Simulation summary

| compound | symmetry | system | functional | result | observed |
|---|---|---|---|---|---|
| B3PAs2 | Imm2 | biaxial ε∥ = +0.8%, (100) plane | rev-vdW-DF2 | lowest ω_opt(Γ) (< 0 if imaginary) 181.1 cm^-1 | - |
| WCoP | Pnma | pressurized to 12 GPa | r2SCAN meta-GGA | volume 11.5 Å3/atom | - |
| Sn8CuAu | C222 | uniaxial [010] strain of +1% | PBE+D3(BJ) | density of states within about 0.2 eV of the Fermi energy 0.436 states/eV per atom; strain energy per atom 0.361 meV per atom; σ_uniaxial (tensile > 0) 0.546 GPa | - |
| ZnCd2MgO4 | Pm | - | DFT (PBEsol) | distance from oxygen to the closest atom in its first coordination shell 1.957 Å; longest O–X distance (X = first-shell neighbor) 2.236 Å | - |
| paraelectric TaLiO3 | - | uniaxial [1-100] strain of -2.25% | HSE06 hybrid DFT | computed min. direct gap 4.805 eV | unstrained TaLiO3 (R3c): smallest direct gap 4.9 eV (298 K) |
| Cs3BrI2 | C2/m | - | SevenNet-l3i5+D3(BJ) (machine-learned potential) | volume 45.0 Å3/atom | - |
| BaAl2ZrO6 | P4/mmm | - | DFT (PBE) | directionally averaged hole effective mass (harmonic mean) 1.869 m₀ | - |
| TiZrBa2O6 | P4/mmm | +3% axial strain along [110] at fixed cross-section | rigid-ion Morse (force field) | strain energy per atom 9.518 meV per atom; σ_uniaxial (tensile > 0) 6.944 GPa | - |
| ZrGeO4 | Pmn21 | - | MACE-MPA-0+D3(BJ) (machine-learned potential) | ΔEf -2.64 eV atom⁻¹ | - |
| beta-Si3N4 | P63/m | - | DFT (PBE) | computed min. direct gap 4.448 eV | Si3N4 (cubic spinel, Fd-3m): band gap 4.8 eV (powder, soft X-ray absorption and emission spectroscopy) |
| diamond cubic Si | - | - | DFT (PBE) | Poisson's ratio from the Hill-averaged bulk and shear moduli 0.216; hardness (Vickers, empirical estimate) 9.395 GPa; isotropic aggregate VP 8.680 km s⁻¹; polycrystalline shear wave velocity 5.223 km s⁻¹; θD from elastic constants 628.9 K | Poisson's ratio 0.22 (diamond, single crystal), Vickers hardness 11.7 GPa (175 g load), longitudinal speed of sound 8600 m/s, transverse speed of sound 5.344 km/s (cubic, 0 K), Debye temperature 645 K (compiled low-temperature limit) |
| SnGeO4 | P2_1/c | biaxial ε∥ = +1%, (001) plane | HSE06@PBE | computed band gap Eg 2.73 eV | - |
| Ag3Co | P-6m2 | - | MACE-MPA-0 (machine-learned potential) | K0 100 GPa | - |
| Hf2ZrC2N | P3m1 | +2.4% biaxial strain in the (0001) plane | DFT (PBE) | strain perpendicular to the (0001) plane -1.200 % | - |
| H2MnFeO4 | Pmc21 | at 6 GPa | r2SCAN meta-GGA | longest O–X distance (X = first-shell neighbor) 1.979 Å; volume change -4.151 % | - |
| Al2GaN3 | C222 | - | r2SCAN meta-GGA | longest N–X distance (X = first-shell neighbor) 1.953 Å | - |